DFT results

AuRhS2 (space group R-3m, no. 166) by DFT-r2SCAN => formation energy per atom -0.52 eV atom⁻¹
LiIBr2 (space group P63/mmc), +1% uniaxial strain along [1-100] by DFT-PBEsol (remark: doubtful) => relative permittivity εr (electronic contribution, averaged over directions) 5.085, zero-frequency electronic refractive index (directional average) 2.255
AgRhRu4 (space group P-6m2, no. 187) by optPBE-vdW => cell volume per atom 14.6 A^3/atom
GaN2SbSc4 (space group P-6m2, no. 187) by DFT-PBEsol => B0 118 GPa
W4Si3Ge5 (space group Imm2), at 10 GPa by DFT-r2SCAN => cell volume per atom 13.8 A^3/atom
CaO3 (space group Aea2, no. 41) by DFT (LDA) => transverse sound velocity vt of the polycrystalline aggregate 3.029 km/s, Debye temperature ΘD from the average sound velocity 452.0 K
AgInSc (space group Amm2, no. 38) by SOGGA => formation energy per atom -0.38 eV atom⁻¹
AgGaTe2 (space group I-42d, no. 122) by PET-OMAD-S (machine-learned potential) => cell volume per atom 30.0 A^3/atom [experiment: volume 29.51 Å³/atom (diffraction)]
CdLa4NiO4 (space group Cmmm, no. 65) by vdW-DF2 (remark: doubtful: the cell and its end members may not have kept one structure) => mixing enthalpy with respect to I4/mmm La2CdO2 and I4/mmm La2NiO2 20.16 meV per atom
N2O3Sc4 (space group C2/m, no. 12) by DFT-HSE06 => theoretical E_gap 3.14 eV
MoNbW4 (space group C2/m, no. 12), under 4 GPa by v2-sregTM => DOS near EF (about ±0.2 eV) 0.393 states/eV per atom
AgPtTaZn (space group I-4m2, no. 119) by DFT-PBEsol (remark: without LO-TO splitting) => highest phonon wavenumber at q = 0 (without LO–TO splitting) 174 cm-1
NiY (space group Pm-3m, no. 221) by DFT-HSE06 => theoretical E_gap 0.00 eV
Cd6S2Se3Te (space group P3m1, no. 156) by r2SCAN+rVV10 => formation energy per atom -0.70 eV atom⁻¹
BrClH2K4 (space group P2/m, no. 10) by DFT (LDA) (remark: doubtful) => direction-averaged hole mass mh (harmonic mean) 2.936 m_e
KYSe2 (space group P-3m1) by DFT-HSE06 => theoretical E_gap 2.92 eV
CNZr2 (space group Pmmn, no. 59), at the lattice parameters of Nb2CN by r2SCAN+SOC => DOS near EF (about ±0.2 eV) 0.180 states/eV per atom
Cu5Mg (space group P-62m, no. 189) by SevenNet-l3i5 (machine-learned potential) => formation energy per atom -0.03 eV atom⁻¹
rutile MoO2 (space group P42/mnm) by DFT-PBEsol (remark: without LO-TO splitting) => highest phonon wavenumber at q = 0 (without LO–TO splitting) 618 cm-1 [experiment: MoO2 (monoclinic, P21/c): highest zone-centre phonon 740 cm⁻¹ (film, Raman spectroscopy)]
Ca2CdPd2 (space group Immm, no. 71) by DFT-HSE06 => DOS near EF (about ±0.2 eV) 0.350 states/eV per atom
stannite Cu2GeTe4Zn, uniaxially strained by +0.75% along [100] by DFT-PBEsol => frequency of the lowest Γ-point optical mode (negative values denote imaginary frequencies) 51.30 cm-1
Ba4O12PbZr3 (space group Im-3m, no. 229), uniaxially strained by +0.8% along [111] by DFT-PBEsol => frequency of the lowest Γ-point optical mode (negative values denote imaginary frequencies) -41.70 cm-1
IrIn2 (space group I4/mcm) by DFT-HSE06 => frequency of the lowest Γ-point optical mode (negative values denote imaginary frequencies) 59.32 cm-1
Ba2SrSeO6 (space group Fm-3m) by r2SCAN+D3(BJ)-ATM => cell volume per atom 14.6 A^3/atom
Ga2SeTe2 (space group Imm2, no. 44), under 8 GPa by DFT (LDA) => cell volume per atom 24.1 A^3/atom
AlH3Rb3Sb3Sc2 (space group R3, no. 146) by DFT (LDA) => cell volume per atom 27.3 A^3/atom
AlO4Sb (space group Cmmm, no. 65) by RPA@r2SCAN => formation energy per atom -2.36 eV atom⁻¹
Rh10ScZr (space group C2/m, no. 12), uniaxially strained by -2.25% along [100] by HISS => theoretical E_gap 0.00 eV
CoF6Sr (space group R-3m, no. 166), uniaxially strained by +1.5% along [1-100] by DFT-HSE06 (remark: doubtful: a missing or small moment may come from starting with too little spin, or none) => net magnetization 0.12 μB per atom
CsF6Rb2Sb (space group R3, no. 146) by DFT-HSE06 => a-axis lattice constant 6.957 angstrom, length of lattice vector c 16.11 angstrom, theoretical density 3.980 g cm⁻³, mean nearest-neighbor separation 2.362 angstrom
As2Se3 (space group C2/m, no. 12), uniaxially strained by +1.5% along [100] by vdW-DF3-opt2 => theoretical E_gap 0.59 eV [experiment: unstrained As2Se3 (amorphous): optical gap 1.8 eV (approximate)]
CuInO3SSr2 (space group P4/nmm, no. 129), (001)-plane biaxial strain: +1.6%, cell clamped out of plane by DFT-r2SCAN => total energy per atom referenced to zero strain 6.145 meV per atom, average in-plane stress (tensile positive) 3.648 GPa